full-Heusler GaCo2Fe, ε_[111] = -1.5%, uniaxial
functional: PBEsol
softest optical mode frequency at q = 0 (negative if unstable): 219.8 cm⁻¹

Y5B (space group R-3m)
functional: PET-OMat-S (machine-learned potential)
formation energy from the elements: 0.05 eV/atom

Cu3La2Ge (space group Pmm2)
functional: LDA
formation energy from the elements: -0.36 eV/atom

SrYAu2Ga2 (space group P-3m1)
functional: PBEsol
formation energy from the elements: -0.78 eV/atom

NiCo2FeN (space group P4/mmm), keeping the FeCo2PdN lattice
functional: r2SCAN
softest optical mode frequency at q = 0 (negative if unstable): 113.9 cm⁻¹

AgAuCuLa (space group R3m)
functional: LDA
DOS within ~0.2 eV of EF: 0.602 states/eV per atom
average Fermi velocity: 4.797 10⁵ m/s

ZnAgCuGeS4 (space group I-4)
functional: MS-B86bl
cell volume per atom: 20.3 Å3/atom

In4Cu2SbPTe4 (space group C222)
functional: HSE06
electron effective mass: 0.06 m₀

Sn2TiMg5 (space group C222)
functional: SOGGA
net magnetic moment μ: 0.10 Bohr magnetons per atom

MgYScHfO6 (space group R3), -2.4% biaxial strain in the (0001) plane
functional: r²SCAN+rVV10
computed band gap: 5.17 eV

CaF2 (space group Pnnm)
functional: HSE06
remark: doubtful: it includes the strain energy of another functional's geometry
formation energy from the elements: -4.03 eV/atom
experiment: CaF2 (Fm-3m): formation enthalpy -1215 kJ/mol (298.15 K)

Al2Ag2MgBa (space group P-3m1)
functional: r²SCAN+SOC
DOS within ~0.2 eV of EF: 0.419 states/eV per atom

ScNaS2 (space group R3m)
functional: PBEsol
formation energy from the elements: -1.76 eV/atom

VZr5C6 (space group P-3m1)
functional: PET-OMat-S (machine-learned potential)
compression modulus: 221 GPa

Cd2Sn2STe2Se (space group Pm)
functional: vdW-DF2
DOS within ~0.2 eV of EF: 0.203 states/eV per atom

Hf2V2W3 (space group R-3m)
functional: PBEsol
DOS within ~0.2 eV of EF: 1.213 states/eV per atom
arithmetic mean of the Voigt and Reuss shear moduli: 57.99 GPa
Hill Young's modulus EH: 159.2 GPa
elastic stiffness constant C11: 286.4 GPa
elastic stiffness constant C12: 160.3 GPa
elastic stiffness constant C13: 173.4 GPa

WC-type NbN (space group P-6m2)
functional: HSE06
cell volume per atom: 10.7 Å3/atom
experiment: volume 10.44 Å³/atom (diffraction)

SnHf2GeO8 (space group I-4m2)
functional: PBEsol
cell volume per atom: 12.3 Å3/atom

Sn3HfS7Se (space group P3m1)
functional: r²SCAN+rVV10
harmonic mean of the directional hole effective masses: 0.549 m₀

zinc-blende CdS (space group F-43m), ε_[110] = +1%, uniaxial
functional: r2SCAN
strain energy per atom: 0.336 meV atom⁻¹
uniaxial stress (tension positive): 0.481 GPa

skippenite (Bi2Se2Te) (space group R-3m), at 6 GPa
functional: HSE06+D3(BJ)
cell volume per atom: 26.2 Å3/atom
experiment: Bi2Se2Te (R-3m) at ambient pressure: volume 29.43 Å³/atom (diffraction)

Sn2ZrSe6 (space group C2/m)
functional: HSE06+D3(BJ)
computed Eg (direct): 1.033 eV

Rb2Ga2SiGe (space group Amm2)
functional: r²SCANh
computed band gap: 0.61 eV

PbGe4S2Se3 (space group R3m)
functional: PBEsol
cell volume per atom: 22.0 Å3/atom